defect chalcopyrite Ga<sub>2</sub>Se<sub>4</sub>Zn by DFT-PBEsol => bulk modulus K 43 GPa [measured: Ga2Se4Zn (defect stannite, I-42m): bulk modulus 47 GPa (powder, 300 K, high-pressure X-ray diffraction)]
Hf2WSn3 in R-3m by PET-OMAD-S (machine-learned potential) => bulk modulus K 129 GPa
AuIrPtTi in #47 by DFT-PBEsol => bulk modulus K 256 GPa
AgAl<sub>6</sub>Ti in #123 by EAM (force field) (remark: doubtful: the cell is unstable against strain in DFT) => bulk modulus K 74 GPa
AuPt<sub>2</sub>Zn in #123 by PET-OMat-S (machine-learned potential) => bulk modulus K 182 GPa
FePb2 in I4/mcm by hybrid DFT (HSE06) (remark: doubtful) => bulk modulus K 52 GPa
AlMo<sub>5</sub> in #65 by PET-MAD-S 1.6 (machine-learned potential) => bulk modulus K 190 GPa
As<sub>4</sub>BNSb<sub>4</sub> in #82 by DFT-PBEsol => bulk modulus K 56 GPa
Co<sub>2</sub>MnSn<sub>4</sub> in #166 by DFT-PBEsol => bulk modulus K 130 GPa
W2AlGaS8 in Cm by SevenNet-0 (machine-learned potential) => bulk modulus K 69 GPa
Al<sub>3</sub>CoGa<sub>2</sub>Nb<sub>3</sub> in #189 by MACE-MPA-0 (machine-learned potential) => bulk modulus K 167 GPa
As<sub>4</sub>HgSn<sub>2</sub>Zn in #82 by DFT (LDA) => bulk modulus K 62 GPa